TASK predicts that AlGa2As3 (space group P3m1) (ε_biax = -2.4% in the (10-10) plane, all other strains zero) has a calculated bandgap of 1.79 eV.
PBE gives ZnMgO2 (space group R-3m) (R-3m-ordered, unlike-pair fraction 50%) a volume per atom of 9.9 Å3/atom.
vdW-DF-C09 gives TiZrSrBaO6 (space group Pmm2) (-1.5% [001] uniaxial strain) a conduction-band effective mass of 0.58 m_0.
r2SCAN predicts that SnHf2GeO8 (space group P2) has a theoretical density of 7.251 g/cm³, an average nearest-neighbor distance of 1.969 Å, an a-axis length of 5.523 Å, a lattice parameter b of 5.535 Å, a c-axis length of 5.752 Å and a conventional unit-cell parameter β of 118.3 degrees.
r2SCAN predicts that TiO2 (titanium dioxide) (space group P3_121) (-0.5% [11-20] uniaxial strain) has a conduction-band effective mass of 1.21 m_0. Measurements on unstrained TiO2 (anatase, I41/amd) find an electron mass of 1 m_e (smallest effective mass, slightly oxygen-deficient).
PET-MAD-S 1.6 (machine-learned potential) gives CdS (cadmium sulfide) (space group P6_3mc) a ΔE_f of -0.83 eV/atom. When CdS (hexagonal, P63mc) is measured, the formation enthalpy is -161.9 kJ/mol.
MACE-MPA-0 (machine-learned potential) predicts that CaAl2ZrO6 (space group R32) has a lowest ω_opt(Γ) (< 0 if imaginary) of -209.8 1/cm.
optB88-vdW gives CdCl2 (cadmium chloride) (space group R-3m) (shear strain of +4.5% between the [1-100] and [0001] directions) a lowest ω_opt(Γ) (< 0 if imaginary) of 125.5 1/cm.
PBE predicts that C15 V2Ta (space group Fd-3m) (+3.6% (001) biaxial strain) has a theoretical density of 10.06 g/cm³, an average nearest-neighbor distance of 2.637 Å, a shortest Ta–X distance (X in the first shell) of 2.878 Å, a largest Ta–ligand distance in the first coordination shell of 3.122 Å and a lattice strain Δd/d_0 of the (001) planes of -4.115 %.
GFN1-xTB (tight binding) gives In7P6As (space group R3m) (-0.8% (0001) biaxial strain) a volume per atom of 26.6 Å3/atom.
SevenNet-l3i5 (machine-learned potential) predicts that Sr2PtTeO6 (space group I4/m) (-1.5% biaxial strain in the (100) plane) has an E_strain of 3.873 meV per atom and an avg. in-plane stress (+ = tension) of -3.030 GPa.
PBEsol gives InGa3As4 (space group P3m1) a ΔE_f of -0.25 eV/atom.
r2SCAN+rVV10 gives YTaO4 (yttrium tantalate) (space group P2_1/c) (remark: doubtful: it includes the strain energy of another functional's geometry) a ΔE_f of -3.63 eV/atom. As measured, YTaO4 (M' monoclinic, P2/c) has a formation enthalpy of -2067 kJ/mol (powder, 298 K, oxide melt solution calorimetry with literature oxide enthalpies).
r2SCAN predicts that perovskite YGaO3 (space group Pnma) has an a-axis length of 5.544 Å, a lattice parameter b of 7.558 Å, a c-axis length of 5.263 Å, a theoretical density of 6.225 g/cm³, an average nearest-neighbor distance of 2.035 Å and a minimum distance from Ga to any other atom of 1.981 Å.
PBEsol gives Cd2BeS2Se (space group P3m1) a conduction-band effective mass of 0.13 m_0.
r2SCAN predicts that NiMgKO6I (space group P312) has an a-axis length of 5.184 Å, a c-axis length of 6.460 Å, a theoretical density of 3.811 g/cm³, an average nearest-neighbor distance of 2.024 Å, a shortest O–X distance (X in the first shell) of 1.893 Å and a largest O–ligand distance in the first coordination shell of 2.077 Å.
PET-OMat-S+D3(BJ) (machine-learned potential) gives Sn2SSe3 (space group P-3m1) a volume per atom of 24.8 Å3/atom.
PBE predicts that manganese aluminum boride MAB phase has an a-axis length of 2.892 Å, a lattice parameter b of 11.08 Å, a c-axis length of 2.830 Å, a theoretical density of 5.806 g/cm³, an average nearest-neighbor distance of 2.006 Å and a shortest B–X distance (X in the first shell) of 1.744 Å. In experiments on it, a = 2.918, b = 11.038, c = 2.893 Å (orthorhombic Fe2AlB2-type MAB phase, single crystal, on the paper's own axes).
BLYP predicts that C14 Zn2Ti (-3% (0001) biaxial strain) has a calculated bandgap of 0.00 eV.
rSCAN predicts that Ga3InO6 (space group R-3) (R-3-ordered, unlike-pair fraction 12%) (remark: doubtful: it includes the strain energy of another functional's geometry) has a configurational energy (R3 ordering taken as zero) of 3.344 meV per atom.
PBE predicts that GeSi3O8 (space group Immm) (+4.5% shear strain between [010] and [001]) has a calculated direct band gap of 3.446 eV.
RPBE gives cubic VSrO3 (space group Pm-3m) (remark: doubtful: it includes the strain energy of another functional's geometry) a ΔE_f of -2.54 eV/atom.
MACE-MPA-0 (machine-learned potential) predicts that Fe4Co3Pd (space group P4/mmm) has a bulk modulus B of 187 GPa.
MACE-MPA-0 (machine-learned potential) gives PtKS6I (space group P312) (remark: without LO-TO splitting) an ω_max(Γ) of 326 1/cm.